{"compound": "orthorhombic GeSi₂O₆", "space_group": "C222, no. 21", "system": "P = 12 GPa", "method": "PBEsol", "remark": "doubtful", "hole mass (harmonic mean over directions) [m_e]": 2.156}
{"compound": "monoclinic ordered Ge₀.₂₅Si₀.₇₅O₂", "space_group": "C2, no. 5", "system": "under biaxial strain of -2% in the (100) plane", "method": "r2SCAN", "calculated band gap [eV]": 5.7}
{"compound": "cubic Sn₃N₄", "space_group": "I-43d, no. 220", "method": "PBE", "remark": "doubtful: the gap is so narrow that the bands may be inverted", "hole mass (harmonic mean over directions) [m_e]": 1.936}
{"compound": "TiSiC2", "space_group": "P63mc", "system": "+3% uniaxial strain along [0001]", "method": "PBE", "volume [Å³/atom]": 12}
{"compound": "orthorhombic ordered Hf₀.₅Zr₀.₂₅Ti₀.₂₅O₂", "space_group": "C222, no. 21", "system": "under biaxial strain of +3.6% in the (001) plane", "method": "PBE+SOC", "remark": "doubtful", "mean electron effective mass [m_e]": 1.06}
{"compound": "rhombohedral AlBNP", "space_group": "R3m, no. 160", "method": "r2SCAN", "lattice constant a [Å]": 3.152, "lattice constant c [Å]": 31.91, "density [g/cm³]": 3.005, "mean distance to the nearest neighbour [Å]": 1.899}
{"compound": "orthorhombic ordered In₀.₇₅Al₀.₂₅Sb₀.₅P₀.₅", "space_group": "Amm2, no. 38", "system": "in the unit cell of In₃AlAs₂P₂", "method": "r2SCANh", "calculated smallest direct gap [eV]": 1.042}
{"compound": "trigonal Ta₅VC₄", "space_group": "P-3m1, no. 164", "method": "PBEsol", "formation energy [eV/atom]": -0.3}
{"compound": "cubic KNbCl₆", "space_group": "F-43m, no. 216", "system": "+2.4% (001) biaxial strain, out-of-plane dimension fixed", "method": "PBE+D3(BJ)", "mean distance to the nearest neighbour [Å]": 2.512, "shortest distance from K to its first shell of neighbours [Å]": 3.511, "longest distance from K to its first shell of neighbours [Å]": 3.554}
{"compound": "Ruddlesden-Popper Ba2PbO4", "space_group": "I4/mmm", "method": "PBEsol+D3(BJ)", "volume [Å³/atom]": 17, "lab value": "volume = 17.44 Å³/atom (diffraction)"}
{"compound": "AuBr", "system": "sheet, -1% biaxial strain in its plane", "method": "PBE", "lowest optical phonon at the zone centre (negative if imaginary) [cm⁻¹]": 32.11}
{"compound": "trigonal PbSi₂CGe₂", "space_group": "P3m1, no. 156", "method": "revTPSS", "density of states within about 0.2 eV of the Fermi level [states/eV per atom]": 0.283}
{"compound": "orthorhombic Fe₉Au₂Zn", "space_group": "Pmmm, no. 47", "method": "PBE", "lattice constant a [Å]": 4.727, "lattice constant b [Å]": 4.729, "lattice constant c [Å]": 14.18}
{"compound": "PbSeO₃", "system": "nanosheet, isotropic in-plane strain of +0.75%", "method": "PBE0@PBE", "calculated smallest direct gap [eV]": 5.743}
{"compound": "tetragonal Li₆SiWTe₈", "space_group": "P-42m, no. 111", "system": "under biaxial strain of -0.8% in the (001) plane", "method": "r2SCAN+rVV10", "volume [Å³/atom]": 33}
{"compound": "Ta2NbC3", "space_group": "P-3m1", "method": "LDA", "volume [Å³/atom]": 11}
{"compound": "cubic KF", "space_group": "Fm-3m, no. 225", "system": "uniaxial strain ε = +0.5% along [111]", "method": "LDA", "energy relative to the unstrained cell [meV/atom]": -0.096, "uniaxial stress, positive in tension [GPa]": 0.183}
{"compound": "tetragonal ordered Mg₀.₅Zn₀.₅La₃", "space_group": "P4/mmm, no. 123", "method": "r2SCAN", "formation energy [eV/atom]": -0.1}
{"compound": "orthorhombic CoB", "space_group": "Pnma, no. 62", "method": "SCAN", "remark": "doubtful: it includes the strain energy of another functional's geometry", "formation energy [eV/atom]": -0.3}
{"compound": "monoclinic HfTi₅C₃N₃", "space_group": "Pm, no. 6", "method": "PET-OMat-S (machine-learned potential)", "remark": "without LO-TO splitting", "highest zone-center phonon frequency [cm-1]": 702}
{"compound": "monoclinic GaAlO₃", "space_group": "Cm, no. 8", "method": "r2SCAN", "density [g/cm³]": 4.821, "mean distance to the nearest neighbour [Å]": 1.824, "lattice constant a [Å]": 12.04, "lattice constant b [Å]": 2.975, "lattice constant c [Å]": 5.737, "β of the conventional cell [°]": 103.9}
{"compound": "orthorhombic ordered MoS₀.₅Te₁.₅", "space_group": "Imm2, no. 44", "system": "under biaxial strain of -0.5% in the (010) plane", "method": "rev-vdW-DF2", "calculated smallest direct gap [eV]": 0.779}
{"compound": "orthorhombic ordered Sn₀.₂₅Si₀.₇₅O₂", "space_group": "Immm, no. 71", "system": "under biaxial strain of -1% in the (001) plane", "method": "PBE", "longest distance from O to its first shell of neighbours [Å]": 2.009, "strain normal to the (001) plane [%]": 0.299}
{"compound": "tetragonal PbAl₂HfO₆", "space_group": "I-42m, no. 121", "system": "P = 20 GPa", "method": "PBEsol", "volume [Å³/atom]": 10}